Computed values

| Compound | Space group | System | Method | Result | lab value |
|---|---|---|---|---|---|
| beta-K₂AgF₄ | - | - | r²SCAN+DMFT at 600 K, paramagnetic | largest instantaneous local magnetic moment along one axis from DMFT 0.95 Bohr magnetons; largest dynamically screened local magnetic moment along a single axis in the paramagnetic phase (DMFT) 0.88 Bohr magnetons; paramagnetic DFT+DMFT gap 4.3 eV | - |
| Ni1 Si1 Th1 | I4₁md, #109 | - | DFT (r2SCAN) | enthalpy of formation -0.83 eV per atom | - |
| L12 LuPt₃ | - | - | DFT (r2SCAN) | ρ_calc 18.98 g/cm3; energy above the convex hull of competing phases -173 meV atom⁻¹; cohesive energy of the solid 6.46 eV per atom; N(E_F) 0.74 per eV per atom | - |
| Ga1 V8(21̄1̄3) | R3̄, #148 | - | DFT (r2SCAN) | electron work function 4.61 eV | - |
| Li4 O16 Ti7 | Pnnm, #58 | - | r²SCAN+DMFT at 600 K | DMFT fractional weight of one magnetic ion species in the states at the poorer gap edge 0.00 % | - |
| Co1 Fe3 | P4/mmm, #123 | - | DFT (r2SCAN) | magnetic moment per atom 2.47 Bohr magnetons per atom | Fe0.75Co0.25 (alloy, Im-3m): saturation moment per atom = 2.45 μB (magnetization) |
| LiMnO₄·3H₂O(202̄1) | P6₃mc, #186 | nonmagnetic calculation | r²SCAN+rVV10 | surface energy γ 0.35 J/m2 | - |
| Ba1 Cu2 Te2 | Pnma, #62 | - | AMSET (on r²SCAN's bands) | electron mobility in the cell 46.2 cm²/Vs; μ_p in the cell 63.7 cm²/Vs | - |